| Crystal | Space group | System | Method | Atomic volume [Å³/atom] | experiment |
|---|---|---|---|---|---|
| trigonal Zr2SSe3 | P3m1 | - | PBE+D3(BJ) | 23.7 | - |
| monoclinic MgCdZn2O4 | Pm | - | GGA-PBEsol | 12.9 | - |
| monoclinic In7N2P3As2 | Cm | - | SevenNet-0 (machine-learned potential) | 23.7 | - |
| CuFePt3Ni3 | P-4m2 | - | PET-OMat-S (machine-learned potential) | 13.0 | - |
| A15 Cr3Si | - | -3.6% biaxial strain in the (111) plane | PET-OMAD-S (machine-learned potential) | 10.6 | unstrained Cr3Si (Pm-3n): volume 11.81 Å³/atom (diffraction) |
| trigonal Si2CGe | P3m1 | +1% biaxial strain in the (0001) plane | PET-OMAD-S (machine-learned potential) | 15.2 | - |
| hexagonal MgF2 | P63/mmc | - | GGA-PBEsol | 13.1 | MgF2 (P42/mnm): volume 10.87 Å³/atom (diffraction) |
| trigonal In3GaN2As2 | P3m1 | - | GGA-PBEsol | 20.0 | - |